Calculated properties

Q: What does SevenNet-l3i5 (machine-learned potential) give for Cu2ZnGeS2Te2 (C2) (remark: without LO-TO splitting)?
A: The ω_max(Γ) is 284 1/cm.

Task: estimate the evGW0@r²SCAN result for BaCaAg2Te2F2 (P4mm).
Answer: computed bandgap 2.54 eV

Task: estimate the GW (G₀W₀@HSE06) result for B4P3As (I-42m) ([001] axis strained uniaxially by -1%).
Answer: computed smallest valence-to-conduction band gap at the same k-point 2.097 eV

Task: estimate the LAK result for ScAl4N5 (Immm) (-3.6% biaxial strain in the (001) plane).
Answer: hole effective mass (harmonic mean over directions) 0.577 m_0, strain energy per atom 49.62 meV per atom and direction-averaged in-plane stress σip (positive for tension) -26.03 GPa

Task: estimate the GFN1-xTB (tight binding) result for tungsten molybdenum selenide (W2MoSe6) (P-6m2) (under 0.5 GPa pressure) (remark: doubtful).
Answer: conduction-band effective mass 0.87 m_0

Q: What does PBEsol give for GdScCu4 intermetallic (P21/m)?
A: The calculated density is 7.800 g/cm^3, the ⟨dNN⟩ is 2.544 angstrom, the unit cell dimension a is 7.123 angstrom, the b-axis length is 6.497 angstrom, the c lattice constant is 8.399 angstrom and the angle between the a and c axes of the conventional cell is 90.19 °.

Q: What does LDA give for Zr2FeIr (P4/mmm) (spins parallel)?
A: The V/N is 16.1 Å^3/atom.

Q: What does PET-OMat-S (machine-learned potential) give for PuRu (Pm-3m) (+0.8% uniaxial strain along [110])?
A: The V/N is 19.3 Å^3/atom.
When unstrained PuRu (Pm-3m) is measured, the volume is 19.03 Å³/atom (diffraction).